First-principles data

compound; symmetry; case; functional; remark; result; experimental value
Si: silicon with 1 C and 2 In added, and 2 Si removed, structure 34afb0; -; -; r2SCAN meta-GGA; -; energy from the start -1.81 eV; -
triclinic LiSi₈BO₁₈; P1, No. 1; neutral Va_Si; r2SCAN meta-GGA; -; change of the net moment by a vacancy 0.00 μB; -
monoclinic Lu₂ScB₃O₉; C2/c, No. 15; -; r2SCAN meta-GGA; -; formation energy -3.30 eV per atom; -
monoclinic ordered Mg₀.₈Zn₀.₂O; C2/m, No. 12; -; r2SCAN meta-GGA; -; calculated band gap 4.35 eV; -
brannerite-type magnesium metavanadate; -; -; r2SCAN meta-GGA; -; volume 11.2 Å³ per atom; volume 11.28 Å³/atom (diffraction)
Rh₃Ir/Ru/Ir(111) system at a strain of +2% and a temperature of 50 °C; -; -; VASP (RPBE); -; "d-band centre -1.80 eV; lowest exchange energy with the second layer 0.35 eV; CO adsorption energy -1.70 eV; M-CO stretch of atop CO 494 cm⁻¹; C-O stretch of atop CO 2023 cm⁻¹"; -
orthorhombic Ir₂GaB; Amm2, No. 38; -; r2SCAN meta-GGA; -; "density 15.55 g/cm³; cohesive energy 6.09 eV/atom; states at Fermi level 0.33 per eV per atom"; -
orthorhombic SnGeO₃; P2₁2₁2₁, No. 19; -; HSE06+D3; -; magnetic moment 0.00 μB per atom; -
Th2CoSi3; Imm2; -; r2SCAN+rVV10; -; formation energy -0.76 eV per atom; -
(101̄2) trigonal Lu₂CuAgPb₂ surface; P3m1, No. 156; -; r2SCAN meta-GGA; -; adsorption energy of whole CH4 in r2SCAN -0.26 eV; -
monoclinic Mg₃AlP₃; P2₁/c, No. 14; -; r2SCAN meta-GGA; -; magnetic moment 0.00 μB per atom; -
tetragonal RbLiZnO₂; I4̄m2, No. 119; -; r2SCAN meta-GGA; -; "density 4.51 g/cm³; energy above competing phases -23 meV/atom; cohesive energy 3.58 eV/atom"; -
Sr2ZnO2Cl2; I4/mmm; -; r2SCAN meta-GGA; -; formation energy -2.56 eV per atom; -
monoclinic Rb₂Na₃AlO₄; C2, No. 5; -; HSE06 hybrid DFT; -; calculated least direct gap 4.07 eV; -
Ca2AgSi; Imma; (001) surface; r2SCAN meta-GGA; -; surface energy 0.52 J/m²; -
tetragonal Zr₂PdH₂; I4/mmm, No. 139; -; DFT (PBE); -; calculated band gap 0.00 eV; -
PrCoAs2; P21/m; -; r2SCAN meta-GGA; 4f moments left out; magnetic moment 0.00 μB per atom; -
Zr2CuSbP2; R3m; -; r2SCAN meta-GGA; -; formation energy -0.93 eV per atom; -
CaBeSi; P63/mmc; (10-12) surface; r2SCAN meta-GGA; -; work function 3.65 eV; -
orthorhombic RbLaV₂O₇; Amm2, No. 38; Hᵢ; the study of a defect in HSE06 (on r2SCAN's structures); -; "interstitial hydrogen's donor level below the conduction-band bottom, by HSE06 0.63 eV; defect's acceptor level by HSE06, above the valence-band top 2.32 eV; defect's deepest level by HSE06, from the nearer band edge 0.63 eV"; -
LiBaSrPt; F-43m; -; r2SCAN meta-GGA; -; "density 6.09 g/cm³; cohesive energy 3.13 eV/atom; states at Fermi level 0.794 per eV per atom"; -
SnS, doped with 10^19.6 cm⁻³ Na, grown at 550 °C with anion share 1; -; -; our DFT code (r2SCAN); -; "log10 of the holes per cm³ 20.18; log10 of the compensating charge per cm³ 14.1; supersaturation -0.277 eV"; -
(010) monoclinic ordered Ba₀.₂₅Ca₀.₇₅Au surface; P2/c, No. 13; -; DFT (PBE); -; surface energy 0.34 J/m²; -
AcUO4; C2/m; -; r2SCAN, with faces that PET-OMat relaxed and DFT didn't; -; formation energy of a 5 nm particle, from slabs that a learned potential alone relaxed -3.637 eV per atom; -
TlAl2PS2; P-4m2; -; HSE06 hybrid DFT; -; calculated least direct gap 2.38 eV; -
Sr2P2O7; Pnma; -; r2SCAN meta-GGA; -; "hole self-trapping energy 0.88 eV; depth of the self-trapped hole's level 2.37 eV"; -
Pt₃Zn/Co/Ru(0001) surface (T = 200 °C); -; -; VASP (RPBE); -; "lowest exchange energy with the second layer 0.66 eV; M-CO stretch of atop CO 436 cm⁻¹; C-O stretch of atop CO 2057 cm⁻¹; desorption temperature 232 K; CO coverage 0.00 ML"; -
tetragonal BaNiSn₃; I4mm, No. 107; -; DFT (PBE); -; volume 26.2 Å³ per atom; -
wurtz-stannite Ag₂CdGeS₄; -; -; r2SCAN meta-GGA; -; energy of the cheapest swap of two unlike atoms 0.20 eV; -
CdTe, doped with 10^18.35 cm⁻³ As, grown at 950 °C with anion share 0.42 and 10^0 bar of hydrogen; -; -; VASP (PBEsol); in holes, at the solubility limit; log10 of the doping limit per cm³ 19.56; -
Al Σ5(210) with Ga and Ni; -; -; DFT (PBE); -; "boundary energy 0.039 J/m²; segregation energy -0.567 eV per solute; segregation energy of the least bound solute -0.225 eV; boundary expansion 1.11 Å"; -
(210) cubic ThNiSn surface; F4̄3m, No. 216; no spin; r2SCAN+rVV10; may be polar; surface energy 1.71 J/m²; -